Simulation summary

Formula; Case; Method; Ionization energy [eV]; experimental value
rutile titanium(IV) oxide; (100) surface, 4.6 Å film; rSCAN; 8.45; TiO2 (P42/mnm): ionisation energy = 7.36 eV (single crystal, (001) face, photoelectron spectroscopy)